Simulation summary

ordered Al1.5Ga2.5C3 (Pm, no. 6) was studied in DFT (PBEsol) (remark: doubtful: two programs disagree under PBEsol), where its formation energy equals 0.28 eV per atom.

Within r2SCAN meta-GGA, the Pb_In defect (site 3 of 3) in GaIn4Ag3Ba2 (C222, no. 21) (1/12 substitution) is found to have a lattice constant a of 6.765 Å, a lattice constant b of 6.760 Å, a lattice constant c of 11.76 Å, a mean distance from the doped site to its 5 nearest neighbours of 2.910 Å and a change in volume per atom of 0.484 %.

Within r2SCAN meta-GGA, Sn6Se4S (C2, no. 5) is found to have a density of states within about 0.4 eV of the Fermi level of 0.310 states/eV per atom.

The (100) surface of Si7C (I-42m) (12.9 Å film) was studied in Tersoff (force field), where its surface energy equals 2.23 J/m².

ThFr2I6 (P-3m1, no. 164) was studied in r2SCAN meta-GGA, where its volume equals 50.3 Å³ per atom.

Within DFT-LDA, Ga2AlN3 (C2221) is found to have a computed band gap of 2.53 eV. As measured, Ga2AlN3 (alloy, P63mc) has a band gap of 4.09 eV (film, photoluminescence peak).

The Au_Ru defect in RuLa3 (Pnma, no. 62) (1/8 substitution) was studied in TASK, where its density of states within about 0.4 eV of the Fermi level equals 0.968 states/eV per atom.

BiYSe (P4/nmm, no. 129) was studied in AM05 (remark: doubtful), where its density of states within about 0.2 eV of the Fermi level equals 0.047 states/eV per atom.

Al substituting for Pt (next to 6 Se) in a sheet of Pt2SSe3 (1 in 12) was studied in MACE-MPA-0 (machine-learned potential), where its substitution energy equals -0.85 eV.

Within r2SCAN meta-GGA, the (100) CdAgCsTe2 surface (I-4m2, no. 119) (4.6-Å-thick slab) is found to have an ionization energy of 4.55 eV.

Within BLYP, ZrHfSr2O6 (P4/m, no. 83) is found to have a computed band gap of 3.35 eV.

Within DFT (PBEsol), La2Sr (P-3m1, no. 164) is found to have a formation energy of 0.10 eV per atom.

Ba2GeBi5 (I4mm, no. 107) was studied in r2SCAN meta-GGA, where its lattice constant a equals 7.090 Å and its lattice constant c equals 10.92 Å.

The neutral Va_V defect in V2PdS2Se4 (C2/m, no. 12) (27-atom host supercell) was studied in DFT-LDA, where its density of states within about 0.4 eV of the Fermi level equals 0.338 states/eV per atom.

Ga substituting for Ge (site 2 of 3) in ZrMn6Ge6 (P6/mmm) (16.7% Ga) was studied in OFR2, where its density of states within about 0.4 eV of the Fermi level equals 0.492 states/eV per atom, its spin polarisation near the Fermi level equals 19.76 %, its net spin moment of the cell equals 11.71 μB and its largest spin moment on one atom equals 2.142 μB.

The neutral Ba_i defect in CuBaAs (P213, no. 198) (24-atom cell, μ_i = μ_i(pure element)) was studied in MACE-MPA-0 (machine-learned potential), where its formation energy equals 3.28 eV.